Computed values

Calculations on Ba3SrTa2O9 [P-3m1] with SOGGA yield a calculated maximum bandgap in the neighbourhood of the Fermi energy of 3.394 eV and a calculated HOMO-LUMO gap of 3.394 eV.
With LDA, we obtain for a (11-20)-oriented surface of KICl2 [P63/mmc] (10.0 Å thick) a valence band maximum below the vacuum level of 5.83 eV.
Calculations on Sc3InSi4O14 [R-3m] with GGA-PBEsol yield an average high-frequency dielectric constant of 4.398, a mean long-wavelength refractive index of 2.097 and a birefringence (n_e − n_o) of -0.008.
With r²SCAN, we obtain for the point defect In_Si (next to 9 Si, 4 Ti and 1 W) in Ti3WSi8 [C222] (substitution level 1/16) an electronic DOS in a window of about ±0.4 eV centered on the Fermi energy of 0.310 states/eV per atom.
With r2SCAN+SOC, we obtain for CuGa2AsSe2 [Cmc21] a hole conductivity effective mass (directional harmonic mean) of 1.445 m₀.
With rVV10, we obtain for the point defect As_Se (site 2 of 3) in ordered PtSe1.2Te0.8 [P-1] (substitution level 1/12) an electronic DOS in a window of about ±0.4 eV centered on the Fermi energy of 0.336 states/eV per atom.
With SevenNet-0 (machine-learned potential), we obtain for a (100)-oriented surface of Au2Ag2SnBi [I4mm] (6.2 Å thick) a γ_surf of 0.51 J/m².
Calculations on a (010)-oriented surface of ordered Hf0.5Ti0.5Ni [P21/m] (4.0 Å thick) with MS1 (remark: doubtful: it includes the strain energy of another functional's geometry) yield a γ_surf of 2.18 J/m².
Calculations on Al4ZrTi2O12 [R-3] with AM05 yield a calculated bandgap energy of 3.14 eV.
Calculations on BeAg2SiTe2Se2 [C2] with HLE17 yield an onset of the high-absorption region (α ≥ 10/μm) of 2.476 eV, a R(589 nm) of 25.53 %, an index of refraction n for 589 nm light of 3.038, an optical extinction coefficient at a wavelength of 589 nm of 0.112, an index of refraction n for 193 nm light of 1.949 and an optical extinction coefficient at a wavelength of 193 nm of 1.732.
With GGA-PBEsol, we obtain for RuTlTeO6 [P312] a magnetic moment per atom of 0.13 μB/atom.
With GGA-PBEsol, we obtain for a (101)-oriented surface of ScHf4Rh5 [P4/mmm] (9.5 Å thick) a γ_surf of 2.38 J/m².
With AM05, we obtain for a (11-20)-oriented surface of LaLuO3 [P3m1] (7.5 Å thick) a calculated bandgap energy of 3.23 eV. Experiment gives LaLuO3 (Pnma) an optical gap of 5.6 eV (at an unstated temperature, on a single crystal).
Calculations on a (010) slab of Rb2AgNbS4 (roughly 14 Å in thickness, outermost S sites occupied by Te) with vdW-DF-cx yield a calculated E_g (direct) of 1.225 eV.
With GGA-PBEsol, we obtain for a (001)-oriented surface of Na3HoCl6 [P21/c] (10.1 Å thick) (remark: doubtful: the cells may be in different spin or electronic states, so their differences needn't come from the stated change) a γ_surf of 0.18 J/m².
Calculations on the point defect V_Pt× in YPtAu2 [I-4m2] (36-atom supercell, elemental reference states) with HSE06 (remark: doubtful: it includes the strain energy of another functional's geometry) yield a formation energy of 1.65 eV.
Calculations on LaCuAg3Si2 [Pm] with r²SCAN yield a volume of 18.3 Å^3/atom.
With MACE-MPA-0 (machine-learned potential), we obtain for K4InBr5 [I4/m] (remark: without LO-TO splitting) a highest optical phonon frequency at Γ of 109 cm^-1.
Calculations on the point defect Cu_Si in orthorhombic SiSe2 [Ibam] (substitution level 1/12) with r2SCAN+D3(BJ) yield an a-axis lattice constant of 5.931 Å, a lattice parameter b of 9.465 Å, a c-axis length of 5.906 Å, a mean distance between the dopant and its 4 nearest neighbours of 2.323 Å and a relative change in volume per atom of -1.447 %.
With r²SCAN, we obtain for a (10-10)-oriented surface of Sc3As2S [P-3m1] (13.1 Å thick) a γ_surf of 1.93 J/m².
Calculations on the point defect Mn_Ni in FeNiSe4 [C2/m] (substitution level 1/6) with r2SCAN+rVV10 yield a substitution energy E_sub of -0.91 eV.
Calculations on BaCuSnSb [Cmcm] with PET-MAD-S 1.6 (machine-learned potential) yield a modulus of rigidity (Hill average) of 23.56 GPa, an E_VRH of 61.27 GPa, an isotropic Poisson ratio (VRH) of 0.300, a longitudinal wave velocity of the polycrystalline aggregate of 3.516 km/s, a v_t (polycrystal) of 1.878 km/s and a Debye temperature from elastic constants of 207.1 K.
Calculations on a sheet of Hf2Zr3Se7Te3 [Cm] (2 layers) with r2SCAN+D3(BJ) yield a valence band maximum below the vacuum level of 5.13 eV.
With SOGGA, we obtain for the (110) surface of FeNi5 [P4/mmm] (3.5 Å film) a work function of 4.86 eV.